Na5InO4 (Pmmn) | vdW-DF3-opt1 | calculated band gap E_g 1.8 eV
AgRu5Y6, (001) surface slab, approximately 7 Å thick, {110} in cubic notation | HISS | calculated band gap E_g 0.0 eV
ZrHf7Si2C4 (Cm, #8) | HSE06 hybrid DFT | calculated band gap E_g 0.0 eV
CuNb3 (Pm-3n, #223) | HSEsol | calculated band gap E_g 0.0 eV
Zr2HfCa3N6 (C2/m, #12), (100) surface, film thickness 7.0 Å | HSE06 hybrid DFT | calculated band gap E_g 1.8 eV
AlPdMgBa (R3m, #160) | HSE12s | calculated band gap E_g 0.0 eV
pyrite-type GeN2 (Pa-3), (001) surface, 7.0 Å film | N12 | calculated band gap E_g 1.1 eV
AlZnAsSe (R3m, #160) | HSE12s | calculated band gap E_g 2.5 eV
NiZrSi2 (Cmcm, #63), (100) surface, film thickness 9.2 Å | HISS | calculated band gap E_g 0.0 eV
Na3AuO2 (P42/mnm), (100) surface, 4.8 Å film | HSE06 hybrid DFT | calculated band gap E_g 2.6 eV
Mg6ZnInGa (P-62c) | HSE06 hybrid DFT | calculated band gap E_g 0.0 eV
LaCo4B4 (P42/n), (001) surface, 3.8 Å film | HISS | calculated band gap E_g 0.0 eV
ZnCuLaMg (F-43m, #216), (110) surface, film thickness 7.3 Å | HSE06 hybrid DFT | calculated band gap E_g 0.0 eV
TiLi2N2 (P-3m1, #164) | HSE06 hybrid DFT | calculated band gap E_g 1.9 eV
In3Al5Sb4As4 (Cm, #8) | HSE06 hybrid DFT | calculated band gap E_g 0.7 eV
Au4HfMg3 (P4/mmm, #123) | HSE06 hybrid DFT | calculated band gap E_g 0.0 eV
ScSeS (C2/m), (001) surface, 5.0 Å film | WC | calculated band gap E_g 1.2 eV
Zn3CdS2Te2 (P3m1, #156), (11-20) surface, film thickness 10.3 Å | r2SCAN meta-GGA | calculated band gap E_g 1.9 eV
CuRbO2 (Cmcm, #63), (100) surface, film thickness 7.3 Å | vdW-DF3-opt2 | calculated band gap E_g 0.4 eV
IrSbP (P2_1/c, #14) | HSE06 hybrid DFT | calculated band gap E_g 1.4 eV
GeSeTe (P2_1/m, #11) | r2SCAN meta-GGA | calculated band gap E_g 0.0 eV
SrScP (P4/nmm), (100) surface, 4.2 Å film | r2SCAN+SOC | calculated band gap E_g 0.0 eV
TaHf3Sb4 (R3, #146) | HISS | calculated band gap E_g 0.0 eV
Mn3B4 (Immm, #71) | HSE06 hybrid DFT | calculated band gap E_g 0.0 eV; vs experimental value: band gap = 0 eV (metallic, no gap)
alpha-USrO4, (11-20) surface, film thickness 3.9 Å | MVS | calculated band gap E_g 2.4 eV
PdFeTi2Sb2 (I-42d, #122) | HSE06 hybrid DFT | calculated band gap E_g 1.1 eV
Hg2Yb (P6/mmm, #191) | DFT-LDA (remark: 4f levels left out) | calculated band gap E_g 0.0 eV
Ni4Ti (I4/m, #87), (110) surface, film thickness 7.9 Å | DFT-LDA | calculated band gap E_g 0.0 eV
AlPtMg2 (P6_3/mmc, #194), (11-20) surface, film thickness 10.9 Å | HSE12 | calculated band gap E_g 0.0 eV
SnS (I4/m, #87), (100) surface, film thickness 16.6 Å | HISS | calculated band gap E_g 2.0 eV; vs experimental value: bulk SnS (orthorhombic (GeS-type, Pnma)): band gap = 1.16 eV (single crystal, 20 K, x-polarised optical absorption)
Sc6As2PSb2Bi (C2/m, #12) | DFT (PBEsol) | calculated band gap E_g 0.0 eV
In2F3 (C2/m), (010) surface, 8.6 Å film | HSE06 hybrid DFT | calculated band gap E_g 2.1 eV